First-principles data

## CrAu4 [I4/m, no. 87]
GGA-PBE results
density of states N(E) averaged over approximately EF ± 0.2 eV: 0.495 states/eV per atom
spin polarization ratio near the Fermi energy: 27.04 %
largest on-site spin moment: 3.348 μB
experiment: ordered moment 3.2 μB (Au4X structure, for Cr, literature magnetic measurement)

## YScPb [I4/mmm, no. 139], (100) surface, slab thickness = 6.7 Å
PET-OMat-S (machine-learned potential) results
specific surface energy: 1.02 J/m²

## Ti4CN3 [Cmmm, no. 65], neutral N-site vacancy (site 1 of 2), 32-atom cell, chemical potentials of the pure elements
RPBE results
remark: doubtful: it includes the strain energy of another functional's geometry
ΔEf: 2.33 eV

## SnSi2CGe2 [I-4m2, no. 119], (100) surface, slab thickness = 7.3 Å
GGA-PBEsol results
specific surface energy: 0.50 J/m²

## Ga4TeSeS2 [P3m1, no. 156], Br on the Se site, sublattice concentration 1/4
optB88-vdW results
remark: doubtful: it includes the strain energy of another functional's geometry
substitution energy: 0.69 eV

## LuF3 [P-3m1], (10-10) surface, 6.7 Å film
HSE06@PBE results
ionization potential: 11.28 eV

## zinc-blende BN
HSE06@PBE results
calculated VBM–CBM gap: 5.85 eV
experiment: band gap 6.17 eV (cubic, single crystal, indirect, derived from free exciton emission, cathodoluminescence)

## Ni3Fe [Pmmn, no. 59], (100) surface, slab thickness = 4.0 Å
GGA-PBE results
net magnetization: 1.23 μB/atom